DFT results

| Crystal | Symmetry | Case | Theory | Result | experiment |
|---|---|---|---|---|---|
| LaPdGa2Si | I4mm, tetragonal | - | PET-OMat-S (machine-learned potential) | elastic constant C44 49.59 GPa; Poisson's ratio (Voigt–Reuss–Hill average) 0.282; longitudinal wave speed c_L in a polycrystal 4.532 km/s; shear sound speed (polycrystalline) 2.499 km/s; Debye temperature from elastic constants 306.4 K | - |
| Hf3TaN | Pm-3m | - | r²SCAN | lattice parameter a 4.431 Å; ρ 13.94 g/cm^3; mean nearest-neighbor separation 2.399 Å | - |
| trigonal BaSi2 | P-3m1 | +0.75% biaxial strain in the (11-20) plane | N12-SX | calculated band gap 0.00 eV | unstrained BaSi2 (Pnma): band gap = 1.24 eV (diffuse reflectance) |
| Sc2Pd3Ag | P4mm, tetragonal | - | rMS-RPBEl | atomic volume 17.4 Å^3/atom | - |